Formula  Space group  Case  Method  Remark  Result  observed
BiSbSe₃  -  nanosheet  DFT-r2SCAN  -  EA 4.92 eV  -
Bi₂MnTe₄  R-3m, No. 166  +1.5% uniaxial strain along [11-20]  PBE+D3(BJ)  not the ground state  c 40.17 Å; ρ_calc 7.601 g/cm³; ⟨dNN⟩ 2.967 Å; shortest Mn–X distance (X in the first shell) 2.877 Å; distance from Mn to its farthest first-shell neighbor 2.903 Å; mean transverse strain ε_trans -0.492 %  unstrained Bi2MnTe4 (R-3m): a = 4.324, c = 40.888 Å (295 K, X-ray powder diffraction)
AsSb  Cmc2₁, No. 36  -  rev-vdW-DF2  -  ρ_calc 6.122 g/cm³; ⟨dNN⟩ 2.703 Å; unit-cell edge length a 4.070 Å; lattice parameter b 11.64 Å; c 4.504 Å; average distance from the Sb site to its 3 nearest neighbors 2.724 Å  AsSb (allemontite, R-3m): density = 6 g/cm³
SnO₂  P6₂22, No. 180  -  TPSS  doubtful: it includes the strain energy of another functional's geometry  ΔE (vs. Fddd phase) 0.710 meV atom⁻¹  -